(11-20) Al2NP surface (#156), 8.6 Å slab | HSE06 | calculated band gap: 1.95 eV
Sc3TiN4 (Pm-3m) | rSCAN | calculated band gap: 0.00 eV
(11-20) trigonal LiNbO3 surface, 7.7 Å slab | PBE | calculated band gap: 2.86 eV; vs expt.: bulk LiNbO3 (R3c): band gap = 4.0 eV (approximate value)
In2GaSe3 (#8), two-dimensional crystal, thickness 1 layer | HSE06@PBE | calculated band gap: 2.28 eV
IrCu (#187) | LDA | calculated band gap: 0.00 eV
VPtSi (F-43m), (110) surface, 4.1 Å film | PBEsol | calculated band gap: 0.00 eV
ordered In0.5Ga0.5S (#160), two-dimensional crystal, 4L | HSE06@PBE | calculated band gap: 1.67 eV
SrCdZnAs2 (#156) | PBE | calculated band gap: 0.19 eV
In4BiP3 (#107) | PBEsol | calculated band gap: 0.00 eV
NbWN2Cl2 (Cm), sheet, 2 layers | PBE+D3(BJ) | calculated band gap: 0.00 eV
MgSO4 (#63) | PBEsol | calculated band gap: 5.61 eV
ordered Ga0.5Al0.5N (#156) | HSE06@PBE | calculated band gap: 4.20 eV
(010) ordered PbS0.8Se0.2 surface (#12), 8.6 Å slab | RPBE | calculated band gap: 1.41 eV
alpha-Sr2VO4 (I4/mmm), (001) surface, 19.2 Å film | PBE | calculated band gap: 0.00 eV; vs expt.: Sr2VO4 (I4/mmm): band gap = 0.2 eV (film, optical conductivity)
ordered RbBr0.5I0.5 (#123) | PBE+D4 | calculated band gap: 3.22 eV
GeScBiTe4 (#119) | PBEsol | calculated band gap: 0.00 eV
(11-20) layered LiNbO2 surface, 5.7 Å slab | HSE06 | calculated band gap: 0.67 eV
GaAlO3 (#148) | GLLB-SC | calculated band gap: 6.71 eV; vs expt.: GaAlO3 (alloy, R-3c): band gap = 6.45 eV (film, XPS energy-loss onset)
karrooite (MgTi2O5) (#63), (001) surface plane, 10.0 Å slab | PBEsol | calculated band gap: 2.28 eV; vs expt.: bulk MgTi2O5 (Cmcm): band gap = 3.6 eV (298 K)
Cs2ScTlCl6 (Fm-3m) | B3LYP | calculated band gap: 4.87 eV
AsSbSeTe2 (#44) | PBEsol | calculated band gap: 0.00 eV
Co2PtNi9 (#164) | PW91 | calculated band gap: 0.00 eV
In2Ga2AlSb2As3 (#8) | PBE | calculated band gap: 0.00 eV
KNa2SbS4 (I-42m), (001) surface, 3.9 Å film | HSE06@PBE | calculated band gap: 3.54 eV
YScN2 (#59) | B3PW91 | calculated band gap: 1.26 eV
CdI2-type MnI2, two-dimensional crystal, 3L | r²SCAN (remark: not the ground state) | calculated band gap: 1.96 eV; vs expt.: MnI2 (P-3m1): band gap = 4.4 eV (film, 1 layer, scanning tunnelling microscopy and spectroscopy)
MoO3-II | vdW-DF-cx | calculated band gap: 1.56 eV; vs expt.: MoO3 (Pnma): band gap = 2.9 eV
(11-20) InAlO3 surface (#160), 6.6 Å slab | HSEsol | calculated band gap: 3.00 eV
CuZnAsBr (#160), two-dimensional crystal, 2L | r²SCAN | calculated band gap: 0.00 eV
SbSn2 (#3) | r²SCAN | calculated band gap: 0.00 eV
ordered Mg0.5Cd0.5Cl2 (#12) | r²SCAN+D3(BJ) | calculated band gap: 4.58 eV
MgHfAs2 (I-42d) | HSE06@PBE | calculated band gap: 1.84 eV